First-principles data

Calculations on rhombohedral magnesium carbodiimide (No. 166) with MN15-L yield a computed largest eigenvalue gap in the neighborhood of the Fermi level of 4.629 eV and a computed electronic gap between occupied and empty levels of 4.629 eV.

Calculations on F incorporated on the O sublattice (F_O) (next to 3 Bi) in triclinic MgBi4O8 (No. 2) (1 in every 16 substituted) with PBEsol+D3(BJ) (remark: doubtful: the moment doesn't fit the electron count, so bands are partly filled on this k-mesh) yield a computed largest eigenvalue gap in the neighborhood of the Fermi level of 0.725 eV and a computed electronic gap between occupied and empty levels of 0.000 eV.

With r²SCAN, we obtain for CaGa4O7 (C2/c) a computed largest eigenvalue gap in the neighborhood of the Fermi level of 3.334 eV and a computed electronic gap between occupied and empty levels of 3.334 eV.

With MS2, we obtain for a 2D sheet of Mg2SeI2 a computed largest eigenvalue gap in the neighborhood of the Fermi level of 3.097 eV and a computed electronic gap between occupied and empty levels of 3.097 eV.

Experimentally, Cd0.4Zn0.6O (alloy, wurtzite, P63mc) has an optical gap of 2.95 eV (direct, electrodeposited polycrystalline film, optical transmission). With HSE06, we obtain for Ga incorporated on the Cd sublattice (Ga_Cd) in orthorhombic ordered Cd0.4Zn0.6O (No. 44) (1 in every 6 substituted) a computed largest eigenvalue gap in the neighborhood of the Fermi level of 1.406 eV and a computed electronic gap between occupied and empty levels of 0.000 eV.

With DD-PBE0, we obtain for ScNi2AsO6 (R3) a computed largest eigenvalue gap in the neighborhood of the Fermi level of 3.188 eV, a computed electronic gap between occupied and empty levels of 3.188 eV and a largest local spin magnetic moment μ_spin of 1.614 Bohr magnetons.

As measured, undoped LaScO3 (Pnma) has a band gap of 6.0 eV (onset of optical conductivity). Calculations on P substituting for O (5-fold site) in orthorhombic LaScO3 (Pnma) (8.33% P) with OFR2 yield a computed largest eigenvalue gap in the neighborhood of the Fermi level of 1.682 eV and a computed electronic gap between occupied and empty levels of 0.316 eV.

In experiments on ZnS (F-43m), the band gap is 3.6 eV (β, 0 K). With HSE06, we obtain for sphalerite (zinc monosulfide) a computed largest eigenvalue gap in the neighborhood of the Fermi level of 3.279 eV and a computed electronic gap between occupied and empty levels of 3.279 eV.

With HSE06, we obtain for a neutral vacancy on the S sublattice (V_S) (site 1 of 2) in monoclinic RaHfS3 (No. 6) (supercell size: 30 atoms) a computed largest eigenvalue gap in the neighborhood of the Fermi level of 1.595 eV and a computed electronic gap between occupied and empty levels of 0.000 eV.

Calculations on Te incorporated on the S sublattice (Te_S) in orthorhombic AgHgSBr (No. 51) (1 in every 8 substituted) with HSE06 yield a computed largest eigenvalue gap in the neighborhood of the Fermi level of 2.174 eV and a computed electronic gap between occupied and empty levels of 2.174 eV.

With evGW0@r2SCAN, we obtain for monoclinic GaAl5As5Sb (No. 6) a computed largest eigenvalue gap in the neighborhood of the Fermi level of 1.406 eV and a computed electronic gap between occupied and empty levels of 1.406 eV.

In the lab, undoped NiMoO4 (P2/c) shows a band gap of 1.7 eV (polycrystal, 295 K, optical reflectance edge). Calculations on Mn incorporated on the Ni sublattice (Mn_Ni) in wolframite-type nickel(II) molybdate (1 in every 4 substituted) with r2SCAN+rVV10 (remark: not the ground state) yield a computed largest eigenvalue gap in the neighborhood of the Fermi level of 0.481 eV and a computed electronic gap between occupied and empty levels of 0.481 eV.

In experiments on undoped CaF2 (Fm-3m), the band gap is 12.0 eV (approximate value). With HSE06, we obtain for W incorporated on the Ca sublattice (W_Ca) in fluorite calcium difluoride (1 in every 8 substituted) a computed largest eigenvalue gap in the neighborhood of the Fermi level of 4.901 eV, a computed electronic gap between occupied and empty levels of 1.824 eV and a net spin magnetisation per cell of 4 Bohr magnetons.

With HSE06, we obtain for a neutral Y vacancy in Li2YBiTe4 (P2/m) (32-atom cell) a computed largest eigenvalue gap in the neighborhood of the Fermi level of 1.603 eV, a computed electronic gap between occupied and empty levels of 0.000 eV, a net spin magnetisation per cell of 0.999 Bohr magnetons and a largest local spin magnetic moment μ_spin of 0.080 Bohr magnetons.

Calculations on B incorporated on the C sublattice (B_C) (site 1 of 4) in orthorhombic Si8C7Ge (No. 38) (1 in every 14 substituted) with HSE06 yield a computed largest eigenvalue gap in the neighborhood of the Fermi level of 0.223 eV and a computed electronic gap between occupied and empty levels of 0.000 eV.

Calculations on As incorporated on the Si sublattice (As_Si) in wurtzite-stannite Cu2CdSiSe4 (1 in every 4 substituted) with EV93 yield a computed largest eigenvalue gap in the neighborhood of the Fermi level of 0.763 eV and a computed electronic gap between occupied and empty levels of 0.000 eV.

With TM, we obtain for I substituting for Cl (site 3 of 4) in SrCl4 (P-1) (1 in 24) a computed largest eigenvalue gap in the neighborhood of the Fermi level of 2.478 eV and a computed electronic gap between occupied and empty levels of 2.478 eV.

Calculations on a neutral Ag-on-Cs antisite defect (Ag_Cs) in cubic Cs2LuAgCl6 (No. 225) (supercell size: 40 atoms) with r²SCAN yield a computed largest eigenvalue gap in the neighborhood of the Fermi level of 3.774 eV and a computed electronic gap between occupied and empty levels of 3.774 eV.

Calculations on a neutral Se vacancy (4-fold site) in KHSe3 (P-1) (30-atom cell) with RS-DDH+SOC yield a computed largest eigenvalue gap in the neighborhood of the Fermi level of 1.777 eV and a computed electronic gap between occupied and empty levels of 1.777 eV.

With CAM-B3LYP, we obtain for orthorhombic ordered InP0.75As0.25 (No. 25) a computed largest eigenvalue gap in the neighborhood of the Fermi level of 3.294 eV and a computed electronic gap between occupied and empty levels of 3.294 eV.

Calculations on O substituting for H (12-fold site) in Ba2H3Br (P-3m1) (8.33% O) with HSE06 (remark: doubtful) yield a computed largest eigenvalue gap in the neighborhood of the Fermi level of 3.106 eV, a net spin magnetisation per cell of 0.500 Bohr magnetons and a largest local spin magnetic moment μ_spin of 0.125 Bohr magnetons.

With LDA, we obtain for hexagonal La3CdAlS7 (No. 173) a computed largest eigenvalue gap in the neighborhood of the Fermi level of 2.193 eV and a computed electronic gap between occupied and empty levels of 2.193 eV.

Calculations on triclinic ordered Sn0.25Si0.25Ge0.5 (No. 1) with HSE06 yield a computed largest eigenvalue gap in the neighborhood of the Fermi level of 0.667 eV and a computed electronic gap between occupied and empty levels of 0.667 eV.

With HSE06, we obtain for S incorporated on the O sublattice (S_O) (site 1 of 3) in monoclinic Rb2NaMnO4 (No. 11) (1 in every 16 substituted) a computed largest eigenvalue gap in the neighborhood of the Fermi level of 3.036 eV, a computed electronic gap between occupied and empty levels of 3.036 eV, a net spin magnetisation per cell of 8 Bohr magnetons and a largest local spin magnetic moment μ_spin of 1.659 Bohr magnetons.